| Formula | Space group | System | Theory | Remark | Result | experiment |
|---|---|---|---|---|---|---|
| Al2Ti5CN2 | R-3m, #166 | Zr substitutional on Ti (next to 6 N), 1 of 20 replaced | PBEsol | - | ΔE_sub 0.5 eV | - |
| AgScTe2O8(010) | Cmmm, #65 | 10.7 Å thick film | HSE06 | - | calculated energy gap 1.1 eV | - |
| AlAgSiTe4 | I-4, #82 | neutral missing Al atom, relative to the pure elements, supercell of 35 atoms | SevenNet-l3i5 (machine-learned potential) | - | E_form 1.9 eV | - |
| Rb2TeO2F4 | - | (110) film, about 10 Å thick ({10-10} on the underlying hexagonal axes), with Cs for the outermost Rb | HSE06 | - | CBM depth below vacuum 1.6 eV | - |
| HfTi3Zn8 | P3m1 | neutral Zn vacancy (site 3 of 4), 36-atom cell, from the pure elements | PET-OMat-S (machine-learned potential) | - | E_form 1.3 eV | - |
| intermetallic RhCo3Pt2(10-10) | P-3m1, #164 | 9.2 Å thick film | PET-OMat-S (machine-learned potential) | - | surface energy γ 2.2 J/m^2 | - |
| Mo2RuNi | I4/mmm | - | HISS | - | density of states within about 0.2 eV of the Fermi energy 0.391 states/eV per atom; average Fermi velocity 8.557 10⁵ m/s | - |
| Ti4CO5(100) | C2/m, #12 | 6.1 Å thick film | MACE-MPA-0 (machine-learned potential) | - | surface energy γ 0.9 J/m^2 | - |
| hafnium telluride (Hf3Te2) | I4/mmm, #139 | sheet, N = 3 layers | LDA | - | density of states within about 0.2 eV of the Fermi energy 0.510 states/eV per atom | - |
| intermetallic Zr2NiAl8 | P4/mmm, #123 | Co substitutional on Ni, 1 of 4 replaced | SevenNet-l3i5 (machine-learned potential) | - | ΔE_sub 0.0 eV | - |
| BaAgBi | P-6m2 | (11-20) surface, 9.7 Å film | r²SCAN | - | E_vac − E_VBM 3.2 eV | - |
| indium gallium aluminum nitride (In3GaAl4N8) | P-4, #81 | neutral missing N atom (next to 2 Al, 1 Ga and 1 In), simulation box of 32 atoms | BEEF-vdW | - | calculated largest Eg near the Fermi energy 1.845 eV; calculated E_LUMO − E_HOMO 0.000 eV | - |
| ScSr2O3Cl | P4/nmm, #129 | - | BEEF-vdW | doubtful: it includes the strain energy of another functional's geometry | formation energy per atom -3.1 eV per atom | - |
| intermetallic Zr5Ru | C2/m, #12 | Hf substitutional on Zr (13-fold site), 1 of 30 replaced | HSE06 | - | ΔE_sub 0.0 eV | - |
| hafnium zirconium nitride (Hf6ZrN7) | C2/m, #12 | S substitutional on N (site 3 of 4), 1 of 21 replaced | HSE06 | - | density of states within about 0.4 eV of the Fermi energy 0.269 states/eV per atom | - |
| lanthanum ruthenium phosphide (LaRu2P2) | I4/mmm, #139 | (101) facet, 11.3 Å thick film | PBEsol | - | vacuum work function 4.7 eV | - |
| Zr2AlSi2 | Immm | - | HSE06 | - | density of states within about 0.2 eV of the Fermi energy 0.362 states/eV per atom | - |
| SnPb4S4Se | Cm, #8 | neutral interstitial S, relative to the pure elements, supercell of 30 atoms | LDA | doubtful: it includes the strain energy of another functional's geometry | E_form 0.5 eV | - |
| Ta2WCu | - | (110) film, about 9 Å thick | HISS | - | vacuum work function 4.9 eV | - |
| ZrTe | - | neutral Zr vacancy in a sheet, 36-atom cell | r²SCAN | doubtful | vacuum work function 3.9 eV | - |
| Ge5SiC | Imm2, #44 | In substitutional on Ge (site 7 of 10), In doping level: 5% | GFN1-xTB (tight binding) | - | density of states within about 0.4 eV of the Fermi energy 0.151 states/eV per atom | - |
| Sc3InN2 | P63/mmc | As substituting for N, 1 in 12 | r²SCAN | doubtful | density of states within about 0.4 eV of the Fermi energy 0.328 states/eV per atom | - |
| Al5N3O3 | Pmm2 | F substituting for O (2-fold site), 1 in 12 | PBEsol | - | ΔE_sub 1.4 eV | - |
| NiAgCu2 | R-3m | - | PBEsol | - | Debye temperature from elastic constants 348.4 K | - |
| Al2Mg2S3Te2 | P-3m1, #164 | sheet, 1L | PET-MAD-S 1.6+D3(BJ) (machine-learned potential) | - | formation energy per atom -1.2 eV per atom | - |
| PdRb2SSe(100) | Cmc2_1, #36 | 3.7 Å thick film | PET-MAD-S 1.6 (machine-learned potential) | - | surface energy γ 0.5 J/m^2 | - |
| intermetallic LiCaTlSn | F-43m, #216 | - | r2SCAN+D3(BJ)-ATM | - | average volume per atom 25 Å³ per atom | - |
| YPt2Ge2 | Cmme | Pb substituting for Ge (4-fold site), 1 in 12 | r²SCAN | doubtful: it relaxed to a cell whose proportions differ from the given one's by over 8% | ΔE_sub 1.3 eV | - |
| intermetallic TiW2MoAl12 | Pmm2, #25 | neutral missing Al atom (site 1 of 8), relative to the pure elements, supercell of 32 atoms | PET-OMat-S (machine-learned potential) | - | E_form 0.9 eV | - |
| VPbAsO6(11-20) | P312, #149 | 5.0 Å thick film | HISS+SOC | - | calculated energy gap 4.5 eV | - |
| titanium vanadium oxide (TiVO4) | P2_1/m, #11 | (010) facet, 3.7 Å thick film | HSE06 | - | E_vac − E_VBM 6.5 eV | - |
| ordered GaP0.4Sb0.6(11-20) | R3m, #160 | 6.2 Å thick film | HSE06 | - | calculated direct band gap 0.903 eV | GaP0.4Sb0.6 (alloy, zinc blende, F-43m): band gap = 1.04 eV (film, 300 K, spectroscopic ellipsometry) |